First-principles data

β-KBiSe₂ | HSE06+D3 | enthalpy of formation -0.91 eV per atom
sodium aluminum fluoride (Na₅Al₃F₁₄) (P4/mnc, no. 128) | SCAN | enthalpy of formation -3.56 eV per atom [lab value: formation enthalpy = -7581.4 kJ/mol (chiolite, single crystal, 298.15 K, solid-electrolyte emf)]
barium samarium indium selenide (Ba₂SmInSe₅) (Cmc2₁, no. 36) | DFT (PBE) | enthalpy of formation -1.65 eV per atom
alpha-FeP4 (P21/c) | HSEsol | enthalpy of formation -0.36 eV per atom
lacunar spinel GaV4Se8 (F-43m) | r2SCAN+rVV10 | enthalpy of formation -0.93 eV per atom
strontium oxide (SrO₂) (I4/mmm, no. 139) | r2SCAN meta-GGA | enthalpy of formation -2.10 eV per atom [lab value: formation enthalpy = -156.4 kcal/mol (single crystal, 298 K)]
niobium iodide (NbI₅) (P1̄, no. 2) | PBE+D3 | enthalpy of formation -0.40 eV per atom [lab value: NbI5 (phase not stated): formation enthalpy = -268.6 kJ/mol (298 K)]
Cs3Bi2Br9 (P-3m1) | r2SCAN meta-GGA | enthalpy of formation -1.43 eV per atom
1T-PtS2 (P-3m1) | optB86b-vdW | enthalpy of formation -0.41 eV per atom [lab value: formation enthalpy = -110.4 kJ/mol (298 K)]
cubic Cs₂AgBiBr₆ | revPBE+D3 | enthalpy of formation -1.13 eV per atom
hexagonal CuS | OFR2 | enthalpy of formation -0.24 eV per atom [lab value: formation enthalpy = -53.1 kJ/mol (covellite, 298.15 K)]
perovskite KCoF₃ | r2SCAN+D3 | enthalpy of formation -2.64 eV per atom
L12 ScPt₃ (Pm3̄m, no. 221) | optB88-vdW | enthalpy of formation -1.09 eV per atom [lab value: formation enthalpy = -380 kJ/mol]
SrGeO3 (Pm-3m) | HSEsol | enthalpy of formation -2.40 eV per atom
GdMnO3 (Pnma) | optB88-vdW | enthalpy of formation -2.90 eV per atom
vacancy-ordered double perovskite Cs₂TeBr₆ | r2SCAN+D3 | enthalpy of formation -1.25 eV per atom
Th3N4 (R-3m), on the r2SCAN structure | RPA | enthalpy of formation -1.55 eV per atom [lab value: formation enthalpy = -309 kcal/mol (298 K)]
alpha-Zn₃P₂ (P4₂/nmc, no. 137) | optB88-vdW | enthalpy of formation -0.21 eV per atom [lab value: formation enthalpy = -159.1 kJ/mol, or -0.32969 eV/atom (298 K)]
cesium dysprosium cadmium selenide (CsDyCdSe₃) (Cmcm, no. 63) | vdW-DF-cx | enthalpy of formation -1.39 eV per atom
Heusler Ni₂VSn | revPBE+D3 | enthalpy of formation -0.17 eV per atom
iridium sulfide (IrS₂) (Pnma, no. 62) | PBE0 | enthalpy of formation -0.57 eV per atom [lab value: formation enthalpy = -0.4768 eV/atom]
CdI2-type MgI₂ | RPBE (remark: it relaxed far from the starting structure) | enthalpy of formation -1.05 eV per atom [lab value: formation enthalpy = -86.8 kcal/mol (298 K)]
La-Pt compound LaPt (Cmcm, no. 63) | optB86b-vdW | enthalpy of formation -1.19 eV per atom [lab value: formation enthalpy = -199 kJ/mol (298 K, high temperature calorimetry)]
LiClO₄ (Pnma, no. 62) | DFT (PBEsol) | enthalpy of formation -0.66 eV per atom [lab value: formation enthalpy = -368.6 kJ/mol]